{"formula": "NaTl2AlF6", "sg": "Fm-3m", "xc": "HSE06 hybrid DFT", "lattice parameter a [Å]": 8.417}
{"formula": "cubic NaO₃Cl", "xc": "HISS", "calculated minimum direct energy gap [eV]": 8.592}
{"formula": "Cd₄AsSe₂I", "sg": "I4̄2m, no. 121", "case": "neutral missing I atom, 32-atom cell", "xc": "r2SCAN+D3(BJ)-ATM", "remark": "doubtful", "total spin moment per cell [μB]": 0.111, "largest on-site spin moment [μB]": 0.004}
{"formula": "GaAl₂As₂Sb", "sg": "P1, no. 1", "case": "neutral antisite Ga on the As sublattice (site 2 of 4), 48-atom cell", "xc": "HSE06 hybrid DFT", "remark": "doubtful: the moment doesn't fit the electron count, so bands are partly filled on this k-mesh", "calculated largest gap near EF [eV]": 0.206, "calculated energy gap between occupied and unoccupied states [eV]": 0.000, "total spin moment per cell [μB]": 0.760, "largest on-site spin moment [μB]": 0.150}
{"formula": "double perovskite Ba2ScTaO6", "sg": "Fm-3m", "experiment": "band gap = 4.66 eV (powder, diffuse reflectance)", "xc": "RS-DDH", "calculated bandgap energy [eV]": 5.0}
{"formula": "Ba₂Mg₃Ag", "sg": "R3̄m, no. 166", "case": "neutral missing Ag atom, 24-atom cell", "xc": "sX-LDA", "density of electronic states g(E) within roughly 0.4 eV on either side of the Fermi level [states/eV per atom]": 0.818}
{"formula": "(112̄0)-oriented Hf₂GaC surface", "sg": "R3̄m, no. 166", "case": "9.8 Å film", "xc": "HSE06 hybrid DFT", "electron work function [eV]": 3.4}
{"formula": "Ag2O3", "sg": "Fdd2", "case": "Pd substituting for Ag, 1 in 12", "xc": "SOGGA", "total spin moment per cell [μB]": 1, "largest on-site spin moment [μB]": 0.417}